Q: What does GGA-PBEsol give for Rb<sub>2</sub>ScAgCl<sub>6</sub> in P4/mmm, no. 123?
A: The volume is 27.2 Å³ per atom.

Q: What does GGA-PBE give for YSc3AlN5 in R3m?
A: The formation energy is -1.61 eV per atom.

Task: estimate the GW (G0W0@PBE) result for B3 zinc oxide.
Answer: computed smallest direct gap 1.925 eV
In the lab, it shows a band gap of 3.27 eV (zinc blende).

Task: estimate the PET-MAD-S 1.6 (machine-learned potential) result for AuHgH3 in Pm-3m.
Answer: volume 11.4 Å³ per atom

Task: estimate the PBE+D3(BJ) result for LiCH3O3 in Pna21 (-1% biaxial strain in the (001) plane).
Answer: lattice constant a 9.818 Å, lattice constant c 4.864 Å, density 1.537 g/cm³, mean distance to the nearest neighbour 1.207 Å, shortest distance from H to its first shell of neighbours 0.990 Å and longest distance from H to its first shell of neighbours 1.109 Å
Measurements on LiCH3O3 (Pna21) find a = 9.986, b = 6.488, c = 4.852 Å (single crystal, 290 K, single-crystal X-ray diffraction, on the paper's own axes).

Q: What does DFT-LDA give for B20 manganese monosilicide in P2<sub>1</sub>3, no. 198?
A: The net magnetic moment is 0.25 μB per atom.
Experimentally, MnSi (P213) has a saturation moment per atom of 0.2 μB (B20, spontaneous moment per Mn; helimagnetic in zero field).

Task: estimate the DFT-LDA result for CuSn<sub>4</sub>P<sub>3</sub> in P-6m2, no. 187 (at 1 GPa).
Answer: density of states within about 0.2 eV of the Fermi level 0.447 states/eV per atom

Task: estimate the GGA-PBEsol result for FePtNi<sub>6</sub> in P4/mmm, no. 123.
Answer: density of states within about 0.2 eV of the Fermi level 1.250 states/eV per atom, spin polarisation near the Fermi level -61.55 % and largest spin moment on one atom 2.808 μB

Q: What does WC give for HfO2 in P42/nmc (-2% biaxial strain in the (110) plane)?
A: The volume is 10.6 Å³ per atom.
In the lab, unstrained HfO2 (P21/c) shows a volume of 11.53 Å³/atom (diffraction).

Task: estimate the GFN1-xTB (tight binding) result for AlB7N8 in Cmm2 (-3% uniaxial strain along [001], other dimensions held) (remark: doubtful).
Answer: mean electron effective mass 1.17 electron masses

Q: What does GGA-PBEsol give for sodium nitrite in Imm2, no. 44 (-1.2% biaxial strain in the (100) plane)?
A: The volume is 13.1 Å³ per atom.
When unstrained NaNO2 (Imm2) is measured, the volume is 13.00 Å³/atom (30 K, diffraction).

Task: estimate the DFT-LDA result for In3Ga2Sb3As2 in Imm2.
Answer: volume 28.8 Å³ per atom

Q: What does r²SCAN give for a sheet of YSnSbS4 (on the lattice of ScSnSbS4)?
A: The mean distance to the nearest neighbour is 2.723 Å, the height between the outermost atoms is 9.958 Å and the mean distance from the Y site to its 6 nearest neighbours is 2.743 Å.

Task: estimate the PW91 result for InGaO3 in R-3.
Answer: volume 11.6 Å³ per atom
When InGaO3 (P63/mmc) is measured, the volume is 11.42 Å³/atom (diffraction).

Task: estimate the GGA-PBE result for a free-standing 2D crystal of ordered SnSe<sub>0.75</sub>S<sub>0.25</sub>Te (remark: doubtful).
Answer: work function 5.45 eV

Task: estimate the GGA-PBE result for ordered HfSn<sub>0.5</sub>Si<sub>0.25</sub>Ge<sub>0.25</sub>O<sub>4</sub> in Pmmm, no. 47 (-1% uniaxial strain along [010]).
Answer: longest distance from Si to its first shell of neighbours 1.910 Å and mean transverse strain 0.186 %